First-principles data

| Compound | Symmetry | System | Functional | Remark | Result | measured |
|---|---|---|---|---|---|---|
| L21 ScNi₂Al | - | - | r2SCAN meta-GGA | - | cell volume per atom 14 Å³ per atom | - |
| BaCeN₂ | R3̄m | - | r2SCAN meta-GGA | - | ρ 6.77 g cm⁻³; energy above the convex hull of competing phases 36 meV per atom; cohesion energy 5.14 eV/atom | - |
| ThUGa₆ | Fm3̄m | - | GGA-PBE | - | cell volume per atom 21 Å³ per atom | - |
| CuGaCl₄ | P4̄2c | - | the study of doping limits (r2SCAN, against HSE06's band edges) | - | n-type dopability limit below the conduction-band minimum (CBM) 2.15 eV; p-type dopability limit above the valence band edge -0.11 eV | - |
| Hf₅CuSn₃ | P6₃/mcm | - | r2SCAN meta-GGA | - | net spin moment 0.0 Bohr magnetons per atom | - |
| Si, doped with 10^20 cm⁻³ Ga, grown at 650 °C | - | - | Our DFT code (r2SCAN) | in holes, at the solubility limit | common logarithm of the doping limit per cubic centimetre 19.54 | - |
| AsClF4 | P1 | - | HSE06 hybrid DFT | - | theoretical direct band gap 5.56 eV | - |
| Ti Σ7(213̄0) grain boundary with Pt | - | - | GGA-PBE | - | grain boundary formation energy 0.386 J/m²; energy of segregation -0.558 eV per solute; segregation energy of the least strongly bound solute atom -0.558 eV; expansion normal to the grain boundary 0.486 Å | - |
| Li₂BaSiSe₄ | I4̄2m | - | an optimally tuned hybrid with spin-orbit coupling | - | theoretical Eg 3.6 eV | band gap 2.47 eV (tetragonal) |
| CeIr2Be2 | I4/mmm | - | r2SCAN meta-GGA | - | theoretical Eg 0.0 eV | - |
| CoTaTe₂ | P2₁/c | compare: structure | RPBE | - | V_RPBE 30.98 Å³ per atom; formation energy computed using the RPBE functional -0.316 eV/atom; highest RPBE on-site magnetic moment 0.00 μ_B | volume 22.21 Å³/atom (298 K, diffraction) |
| NbN on nitride planes Al·Al·Al·Al·Ga·Al·Ga·Al·Ga·Al on GaN at +0% strain, In in channel plane 2 | - | - | Our DFT code (LDA) | planes in order from the GaN | sheet carrier density 12.9 10¹²/cm²; minimum nitride-plane buckling 0.54 Å; depth of the confined electron gas 3.52 Å; energy difference between subbands 0.816 eV | - |
| cesium hexabromoselenate(IV) (Cs₂SeBr₆) | Fm3̄m | Hᵢ | the study of a defect (r2SCAN+rVV10, against HSE06's band edges) | - | defect formation energy at mid-gap under the most favorable growth conditions 1.01 eV | - |
| TlScSe₂ | P3̄m1 | - | r2SCAN+rVV10 | - | net spin moment 0.0 Bohr magnetons per atom | - |
| half-Heusler LiMgP (110) | - | - | r2SCAN+rVV10 | - | E_surf 0.9 J/m² | - |
| Ge, doped with 10^20.41 cm⁻³ Ga, grown at 550 °C | - | - | HSE (25% exact exchange in Si, 33% in Ge) defect energies with mass action | an upper limit | compensating charge density (log10 of the value in cm⁻³) 12 | - |
| r-boron monosulfide | R3̄m | - | r2SCAN+rVV10 | - | net spin moment 0.0 Bohr magnetons per atom | - |
| Pd(100) surface at 710 K under an incident Pd flux of 100 ML/s | - | - | VASP (PBE) | - | surface diffusion barrier on terraces 0.737 eV; log₁₀ of the island number density in cm⁻² 12.35; uncovered seed fraction at 1 ML 6.81 %; fraction of atoms incorporated into the seed layer by exchange 0.0 % | - |
| Na₃ScBr₆ | P3̄1c | ion: Bi3+ | r2SCAN with spin-orbit coupling, ΔSCF scaled to measurement | - | A-band (¹S_0 → ³P_1) absorption energy EA of trivalent bismuth 3.18 eV | - |
| gadolinium orthoaluminate perovskite | Pnma | - | r2SCAN meta-GGA | - | maximum atomic magnetic moment μ_max 6.86 μ_B; saturation magnetic polarisation Js 0.00 T; energy gain of the FM state over the most stable alternative spin configuration -2 meV per magnetic atom | ordered moment 6.1 μB (for Gd, below 0.83 of the Néel temperature, neutron diffraction) |
| Li₂AuSn (110) | F4̄3m | - | r2SCAN meta-GGA | - | E_surf 0.8 J/m² | - |
| YNi4In | F-43m | (100) surface, no spin | r2SCAN+rVV10 | - | E_surf 2.0 J/m² | - |
| CsBa₄Pt₄Au | Cm | - | GGA-PBE | - | cell volume per atom 33 Å³ per atom | - |
| Sr₂InN | Cmcm | - | r2SCAN meta-GGA | - | net spin moment 0.0 Bohr magnetons per atom | - |
| Pt/Rh/Pd(111) | - | - | VASP (RPBE) | - | d-band center εd -2.18 eV; minimum exchange energy with the second layer 0.18 eV; OH scaling-relation residual 0.16 eV; oxygen reduction overpotential 0.622 V; HER overpotential 0.12 V | - |
| L-antimony(III) oxide fluoride | - | - | HSE06 hybrid DFT | - | theoretical Eg 4.3 eV | - |
| CsPd₂Si₂ | I4/mmm | - | r2SCAN+rVV10 | - | net spin moment 0.0 Bohr magnetons per atom | - |
| lead(IV) oxide (PbO₂) | P3̄m1 | (0001) surface | optB86b-vdW | - | E_surf 0.2 J/m² | - |
| Sr₂RhTaO₆ | C2/m | - | r2SCAN meta-GGA | - | net spin moment 0.0 Bohr magnetons per atom | - |
| Ti₃B₆H | P31m | - | r2SCAN meta-GGA | - | net spin moment 0.0 Bohr magnetons per atom | - |
| SrRhGe | Pnma | - | r2SCAN meta-GGA | - | net spin moment 0.0 Bohr magnetons per atom | - |
| Na-doped SnS (10^18.75 cm⁻³) grown at 480 °C with an anion share of 1 | - | - | HSE (33% exact exchange) defect energies in mass action | - | log10 p (cm^-3) 19.13; compensating charge density (log10 of the value in cm⁻³) 13.63; supersaturation (μ − μ_sat) -0.245 eV | - |